Calculated properties

* ordered AlP₀.₂₅As₀.₇₅ (Pmm2, no. 25), +1.5% (001) biaxial strain: PBEsol volume 22.6 Å³ per atom
* IrNi5Cu2Al8 (Cmmm), +2% biaxial strain in the (001) plane, other dimensions held: PBEsol density of states within about 0.4 eV of the Fermi level 0.371 states/eV per atom, energy relative to the unstrained cell 11.67 meV/atom, mean in-plane stress, positive in tension 7.253 GPa
* AlAs, -3% (001) biaxial strain: LAK computed band gap 1.94 eV [experiment: unstrained AlAs (F-43m): band gap = 2.16 eV]
* Co₄Fe₇Ni₃ (Pm, no. 6): PBE net moment 1.87 μB per atom
* As₃BiGa₄ (Pmm2, no. 25), -0.75% (001) biaxial strain: SevenNet-0 (machine-learned potential) energy relative to the unstrained cell 0.560 meV/atom, mean in-plane stress, positive in tension -0.469 GPa
* delta-Ga₂O₃: PBEsol hole mass (harmonic mean over directions) 1.820 m_e
* O₈Ti₃V (C2/m, no. 12): MACE-MPA-0 (machine-learned potential) bulk modulus 198 GPa
* GaP (R3̄m, no. 166), +2% (112̄0) biaxial strain: HSE06@PBE computed smallest direct gap 1.873 eV [experiment: unstrained GaP (phase not stated): smallest direct gap = 2.76 eV (first direct optical transition)]